First-principles data

| Formula | Space group | Theory | Mean atomic volume [Å³/atom] | measured |
|---|---|---|---|---|
| Cs2AgBiI4Br2 | I4/mmm, No. 139 | PBEsol | 40.0 | - |
| KNbO3 | P4mm | MACE-MPA-0 (machine-learned potential) | 13.7 | volume 12.98 Å³/atom (diffraction) |
| CdHg3STe3 | Pmm2, No. 25 | SevenNet-0 (machine-learned potential) | 34.1 | - |
| Mo5S7SeTe2 | Cm, No. 8 | rVV10 | 20.5 | - |
| Cs2NaUCl6 | Fm-3m, No. 225 | r2SCAN | 32.6 | - |
| NiCu2Al2 | Cm, No. 8 | r²SCAN+rVV10 | 12.1 | - |
| TiTaNi2Si4 | Pmm2, No. 25 | optB86b-vdW | 13.5 | - |
| PbCd3Se2Te2 | Amm2 | PET-OMat-S (machine-learned potential) | 33.7 | - |